DFT results

At the GGA-PBEsol level, MoAl2 (P6/mmm) (remark: doubtful) shows a mean Fermi velocity ⟨vF⟩ of 4.009 10⁵ m/s.
According to GGA-PBEsol, ReP2 (P63/mmc) (remark: without LO-TO splitting) has a highest phonon wavenumber at q = 0 (without LO–TO splitting) of 423 cm⁻¹.
In experiments on Mo (Im-3m), the volume is 15.57 Å³/atom (diffraction). According to PET-OMat-S (machine-learned potential), bcc molybdenum has an atomic volume of 16 Å³ per atom.
According to PET-OMAD-S (machine-learned potential), the Li-Ir-Ga compound LiIrGa2 (Fm-3m) (P = 9 GPa) (remark: without LO-TO splitting) has a highest phonon wavenumber at q = 0 (without LO–TO splitting) of 405 cm⁻¹.